Computed values

1. Cd2GeSiAs4 (space group I-42m): r²SCAN density 5.25 g/cm³, energy above competing phases 83 meV/atom, cohesive energy 2.86 eV/atom, states at Fermi level 0.08 per eV per atom
2. Mn3Ir2Sb3 (space group Imm2): r²SCAN density 9.33 g/cm³, energy above competing phases 94 meV/atom, cohesive energy 4.24 eV/atom, states at Fermi level 0.49 per eV per atom
3. Ta3Ru12Ga10Ge (space group Amm2), (001) facet: the study of adsorption in HSE06+D4 (starting from r²SCAN's structures) adsorption energy of H by HSE06+D4 -0.56 eV, adsorption energy of CO by HSE06+D4 -0.75 eV, adsorption energy of H less that of CO by HSE06+D4 0.19 eV
4. TlZr2S4 (space group P21/m), compare: mixture: RPBE band gap in RPBE 0.00 eV
5. In2Hf4N3 (space group P-3m1): a learned potential, on slabs that it relaxed and DFT didn't mean surface energy of the equilibrium shape, from slabs that a learned potential relaxed and DFT didn't 1.25 J/m², share of the equilibrium shape on its main form of face, from slabs that a learned potential relaxed and DFT didn't 53 %, flatness of the equilibrium shape, from slabs that a learned potential relaxed and DFT didn't 1.92, elongation of the equilibrium shape, from slabs that a learned potential relaxed and DFT didn't 1, sphericity of the equilibrium shape, from slabs that a learned potential relaxed and DFT didn't 0.81
6. BaHf6N9 (space group P-31m): r²SCAN volume 16 Å³ per atom
7. Y3BO6 (space group Cmc21), (110) facet: r²SCAN surface energy 1.4 J/m²
8. NiTi7V7O24(PO4) (space group P1): HSE (remark: the magnetic order is undecided) largest atomic moment 1.70 μB, magnetisation 0.09 T, lead of parallel spins over the best other order -3 meV per magnetic atom
9. A15 Mo3Ge (space group Pm-3n), (100) surface: the study of adsorption in HSE06+D4 (starting from r²SCAN's structures) adsorption energy of H by HSE06+D4 -1.09 eV, adsorption energy of N by HSE06+D4 -1.39 eV, adsorption energy of H less that of N by HSE06+D4 0.30 eV
10. CsTcO4 (space group Pbcn), (101) surface: r²SCAN+rVV10 (remark: perhaps lowered by a distortion) surface energy 0.1 J/m²
11. LiThSnP3 (space group P-3m1): HSE theoretical band gap 0.9 eV
12. Ni12Ga4B (space group Im-3m): r²SCAN largest atomic moment 0.17 μB, magnetisation 0.07 T, size of the spin polarisation at Fermi level 65 %, lead of parallel spins over the best other order 5 meV per magnetic atom
13. MnV2O7 (space group Cc): r²SCAN+U (remark: the magnetic order is undecided) net moment 0.0 μB per atom
14. NaLiZn4Ta4F30 (space group P2/c): r²SCAN volume 14 Å³ per atom
15. Na2Li2Sr2CaSi2N6 (space group P1): an estimate of Ce³⁺'s light (PBEsol ΔSCF and a learned potential's force constants) estimated Stokes shift of Ce³⁺ 0.40 eV, estimated width of each of Ce³⁺'s two emission bands at 300 K 259 meV
16. NaYOs3Si3 (space group P4/nmm): r²SCAN volume 18 Å³ per atom
17. ZrO(OH)2 (space group P21/c): PBE0 volume 9 Å³ per atom
18. La2AlRhO6 (space group P21/c): r²SCAN energy of formation -3.0 eV per atom
19. Cs2Mg3Te4 (space group Ibam): r²SCAN+rVV10 shear modulus 12 GPa, Young's modulus 29 GPa
20. 9M-BaIrO3: r²SCAN density 8.94 g/cm³, energy above competing phases 11 meV/atom, cohesive energy 5.35 eV/atom, states at Fermi level 0.31 per eV per atom [measured: BaIrO3 (5H, C2/m): density 9.08 g/cm³ (crystallographic density)]
21. KNa2Sb (space group Fm-3m): HSE theoretical least direct gap 1.50 eV [measured: band gap 1.0 eV (cubic, p-type photocathode)]
22. Nd3NS3 (space group Pnma): r²SCAN energy of formation -2.2 eV per atom
23. Al3IrTe6 (space group P-31c), (21-31) facet: r²SCAN+rVV10 ionization potential 5.6 eV
24. HgGaO2 (space group P2/m): r²SCANh theoretical band gap 0.6 eV